Computed values

When strontium copper manganese oxide (SrCu3Mn4O12) (space group #204) (temperature: 300, mass of: Cu, mass: 300.0) is calculated with Boltzmann equation in r2SCAN+U+rVV10, with Cu's mass set to 300, the mean phonon Γ/ω at 300 K (r2SCAN+U BTE, atomic mass of one species altered) is 0.94 %.
We ran r2SCAN+rVV10 on Mg2ZnS3 (space group Cmc21) (temperature: 300) and found that its phonon thermal conductivity along the c axis at 300 K from r2SCAN Boltzmann transport calculations is 15.50 W/m-K.
We ran r2SCAN on hafnium zirconium nitride (Hf2ZrN4) (space group #63) and found that its phononic thermal conductivity κ_ph parallel to the crystallographic a axis at 300 K from the BTE at the r2SCAN level is 19.64 W/m-K, its lattice contribution to the thermal conductivity along b at 300 K (Boltzmann transport, r2SCAN meta-GGA) is 9.60 W/m-K, its phonon thermal conductivity along the c axis at 300 K from r2SCAN Boltzmann transport calculations is 8.22 W/m-K, its phonon mean free path at 50% cumulative lattice thermal conductivity at 300 K (BTE, r2SCAN) is 18.3 nm, its isotropic average of the lattice thermal conductivity tensor at 300 K without isotopic disorder (phonon Boltzmann equation, r2SCAN meta-GGA) is 12.64 W/m-K and its 4-phonon to total scattering rate ratio for heat-carrying modes (phonon BTE, r2SCAN, 300 K) is 10.8 %.
We ran r2SCAN+D4 on TiMo5 intermetallic (space group #12) and found that its intermediate-to-maximum principal plasma frequency ratio is 0.96 and its solar absorptance of a flat surface is 33 %.
When FeAs4 (space group P21/c) is calculated with HSE06, the theoretical lowest direct bandgap is 1.62 eV.
We ran r2SCAN on CrB (space group Cmcm) and found that its maximum local magnetic moment is 0.59 μ_B, its saturation magnetization is 0.00 T, its magnitude of the spin polarisation of the Fermi-level density of states is 0.00 % and its energy of the lowest non-ferromagnetic order relative to the ferromagnetic state is -8 meV per magnetic atom.
We ran Boltzmann equation in r2SCAN on OsSb4 (space group C2/m) and found that its r2SCAN BTE coherent share of κ_lat at 300 K is 0.21 %, its r2SCAN Boltzmann-transport lattice thermal conductivity anisotropy (highest/lowest direction) at 300 K is 1.55, its κ_lat along the lowest-conductivity axis (T = 300 K, BTE, r²SCAN) is 12.31 W/m-K, its mean phonon Γ/ω at 300 K (r2SCAN BTE) is 0.34 % and its directionally averaged lattice contribution to the thermal conductivity at 300 K (DFT, r2SCAN) is 15.7 W/m-K.
We ran r2SCAN on the (010) surface of ScInTe3 (space group Cmc21) and found that its ionisation energy is 5.49 eV.
When hafnium niobium telluride (Hf2NbTe2) (space group #139) is calculated with Eliashberg theory (on r2SCAN's linear response, with PBEsol's spin-orbit correction), the Sommerfeld constant from r2SCAN with any spin-orbit coupling correction included is 7.41 mJ/(mol K²), the anisotropic Eliashberg T_c (r2SCAN, with any spin-orbit correction) is 0.2 K, the electron-phonon coupling constant is 0.378, the T_c from the isotropic Eliashberg equations using r2SCAN with any SOC correction applied is 0.1 K, the defect-free London length λ_L calculated with r2SCAN, including the spin-orbit correction if any is 68 nm and the coherence length ξ of the defect-free superconductor from r2SCAN, with any correction for spin-orbit interaction is 3282 nm.
When Bi4Sb3Te (space group #164) is calculated with r2SCAN+rVV10, the E_f is -0.06 eV per atom.
Measurements on CuZn (Pm-3m) find a volume of 12.77 Å³/atom (diffraction). We ran r2SCAN on beta-brass (CuZn) and found that its volume per atom is 12.4 A^3/atom.
Experimentally, Cu2ZnGeS4 (I-4) has an optical gap of 1.85 eV (kesterite, powder, 298 K, direct-transition Tauc plot, synthesized with 5% sulfur excess, diffuse reflectance). We ran HSE06 on kesterite Cu2ZnGeS4 (space group I-4) and found that its theoretical band gap is 1.95 eV.
When Ca3(BO3)2 (space group #167) is calculated with r2SCAN, the net magnetization is 0.00 μB per atom.
We ran r2SCAN on Sb4AsSe7 (space group #164) and found that its intermediate-to-maximum principal plasma frequency ratio is 1, its solar absorptance of a flat surface is 39 %, its visible light transmission (VLT) at 10 nm film thickness is 9 %, its −ε′/ε″ (633 nm) is 0.00, its spectral reflectance at 633 nm is 62 % and its difference in reflectivity between polarization directions at a wavelength of 633 nm is 2 points.
We ran G0W0 from r2SCAN (with r2SCAN's spin-orbit coupling added) on SrTa2Sb2O9 (space group #139) and found that its theoretical G0W0+SOC direct band gap is 3.47 eV and its theoretical difference between the direct and fundamental band gaps (G0W0+SOC) is 0.46 eV.
We ran r2SCAN on the (10-12) surface of SrCa2O3 (space group P-3m1) and found that its ionisation energy is 4.01 eV.